{"compound": "TaV2In", "space_group": "Cmmm", "method": "DFT (r2SCAN)", "net magnetic moment [μB/atom]": 0.0}
{"compound": "DyCo4B", "space_group": "P6/mmm", "method": "DFT (r2SCAN)", "remark": "4f moments left out; the magnetic order is undecided", "net magnetic moment [μB/atom]": 0.8, "measured": "saturation moment per atom = 1.03 μB (CeCo4B type, 4.2 K)"}
{"compound": "YNbPd2Se5", "space_group": "Amm2", "method": "r²SCAN+rVV10", "net magnetic moment [μB/atom]": 0.0}
{"compound": "AlGe4", "space_group": "I41/a", "method": "DFT (r2SCAN)", "net magnetic moment [μB/atom]": 0.0}
{"compound": "ScCo2Sn", "space_group": "Fm-3m", "method": "DFT (r2SCAN)", "net magnetic moment [μB/atom]": 0.0, "measured": "saturation moment per atom = 0.255 μB (at 4.2 or 5 K)"}
{"compound": "TiRhAs", "space_group": "Pnma", "method": "r²SCAN+rVV10", "net magnetic moment [μB/atom]": 0.0}
{"compound": "Sr3Y2Sb4", "space_group": "P1", "method": "DFT (r2SCAN)", "net magnetic moment [μB/atom]": 0.0}
{"compound": "V2Cr2GaAl", "space_group": "P3m1", "method": "DFT (r2SCAN)", "net magnetic moment [μB/atom]": 0.3}
{"compound": "LuYMn4", "space_group": "F-43m", "method": "DFT (r2SCAN)", "net magnetic moment [μB/atom]": 0.0}
{"compound": "Cr2Zn", "space_group": "P-3m1", "method": "DFT (r2SCAN)", "net magnetic moment [μB/atom]": 0.0}
{"compound": "KLi3Ti2F12", "space_group": "R-3c", "method": "DFT (r2SCAN)", "net magnetic moment [μB/atom]": 0.0}
{"compound": "FeNi3Ge4", "space_group": "Pm", "method": "DFT (r2SCAN)", "net magnetic moment [μB/atom]": 0.0}
{"compound": "Zr2WSe7", "space_group": "Pm", "method": "r²SCAN+rVV10", "net magnetic moment [μB/atom]": 0.0}
{"compound": "Fe2Ga2Ge3", "space_group": "C222", "method": "DFT (r2SCAN)", "remark": "the magnetic order is undecided", "net magnetic moment [μB/atom]": 0.7}
{"compound": "troilite (FeS)", "space_group": "P-62c", "method": "DFT (r2SCAN)", "remark": "the magnetic order is undecided", "net magnetic moment [μB/atom]": 0.0}
{"compound": "RbBC8", "space_group": "Ama2", "method": "r²SCAN+rVV10", "net magnetic moment [μB/atom]": 0.0}
{"compound": "Ca2Mg3CdNiS7", "space_group": "R3m", "method": "DFT (r2SCAN)", "net magnetic moment [μB/atom]": 0.0}
{"compound": "LiBe3O2(BO3)", "space_group": "P21", "method": "DFT (r2SCAN)", "net magnetic moment [μB/atom]": 0.0}
{"compound": "ZrO2(CO2)", "space_group": "C2", "method": "r²SCAN+rVV10", "net magnetic moment [μB/atom]": 0.0}
{"compound": "La2BiS5", "space_group": "Pbam", "method": "r²SCAN+rVV10", "net magnetic moment [μB/atom]": 0.0}
{"compound": "Cr3Co3C", "space_group": "Fd-3m", "method": "DFT (r2SCAN)", "remark": "the magnetic order is undecided", "net magnetic moment [μB/atom]": 0.7}
{"compound": "Sr2YMnO5", "space_group": "Pnma", "method": "r²SCAN+U", "net magnetic moment [μB/atom]": 0.0}
{"compound": "NaTiHg", "space_group": "P21/c", "method": "DFT (r2SCAN)", "remark": "the magnetic order is undecided", "net magnetic moment [μB/atom]": 0.0}
{"compound": "Fe3Ge", "space_group": "I4/mmm", "method": "DFT (r2SCAN)", "net magnetic moment [μB/atom]": 2.0, "measured": "Fe3Ge (hexagonal DO19, P63/mmc): saturation moment per atom = 1.637 μB (5 K, VSM magnetometry)"}